| formula | space group | case | method | remark | calculated E_g [eV] | experimental value |
|---|---|---|---|---|---|---|
| MgCr₂Se₄ | Fd3̄m | - | r2SCAN0 | - | 2.50 | - |
| MgCdTe2 | I-42d | - | HSE06 | - | 2.39 | - |
| tetragonal TlSe | - | - | r2SCAN | - | 0.38 | band gap 0.75 eV (tetragonal) |
| ordered Mg₂Si₀.₂₅Ge₀.₇₅ | Pm3̄m | - | LDA | - | 0.22 | - |
| Ge₂WCrTe₆ | R3 | isolated sheet, 2 layers | LDA | - | 0.00 | - |
| GaAlO3 | R32 | - | HSE06@PBE | - | 5.47 | GaAlO3 (alloy, R-3c): band gap 6.45 eV (film, XPS energy-loss onset) |
| Li₉Bi₂Sb | Immm | - | HSE06@PBE | - | 0.91 | - |
| ordered Sc₀.₅Al₀.₅N | R3̄m | (112̄0) face, 4.6 Å film | SCAN | doubtful: so small a gap may close between the k-points | 0.08 | - |
| ordered Mg₀.₄Zn₀.₆S | R3m | - | r2SCAN | - | 2.99 | - |
| FeCoNi | - | slab model of the (010) surface, about 9 Å thick (on the ordered crystal's own axes) | PBE | - | 0.00 | - |
| ordered MoSSe₀.₅Te₀.₅ | Pm | isolated sheet, 1 layer | HSE06@PBE | - | 1.95 | - |
| ordered In₀.₅Ga₀.₅N | P3m1 | (112̄0) face, 8.3 Å film | HSE06@PBE | - | 1.78 | In0.5Ga0.5N (alloy, wurtzite, P63mc): band gap 1.75 eV (film, 295 K, optical absorption) |
| ordered Hf₀.₂₅Ti₀.₂₅Zr₀.₅O₂ | C222 | - | PBEsol+U | - | 3.27 | - |
| Co₃Ru | Pm3̄m | - | WC | - | 0.00 | - |
| AlB₂N₃ | Cc | (010) face, 12.1 Å film | HSE06@PBE | - | 3.81 | - |
| ordered Sn₀.₅Si₀.₅O₂ | Cmmm | (010) face, 12.9 Å film | PBE0@PBE | - | 4.01 | - |
| H2CoO2 | P-3m1 | sheet, 1 layer | r2SCAN+rVV10 | - | 0.00 | - |
| CaH2O2 | P-3m1 | sheet, 1 layer | PBE0@PBE | - | 6.08 | - |
| zinc-blende InP | F4̄3m | (110) face, 16.6 Å film | HSE06@PBE | - | 1.68 | bulk InP (zinc-blende, F-43m): band gap 1.29 eV |
| AlBAs2 | R3m | - | PBE0@PBE | - | 1.72 | - |
| ordered Ba₀.₅Sr₀.₅F₂ | R3̄m | (112̄0) face, 8.6 Å film | PBE | - | 5.49 | - |
| Ga₆TeSe₂S₃ | - | isolated sheet | r2SCAN | - | 2.47 | - |
| high cristobalite (SiO₂) | - | - | HSE06@PBE | - | 7.17 | SiO2 (amorphous): band gap 8.8 eV (photoconductivity threshold taken as the gap) |
| ordered Hf₀.₅Zr₀.₂₅Ti₁.₂₅N | Amm2 | - | PBE | - | 0.00 | - |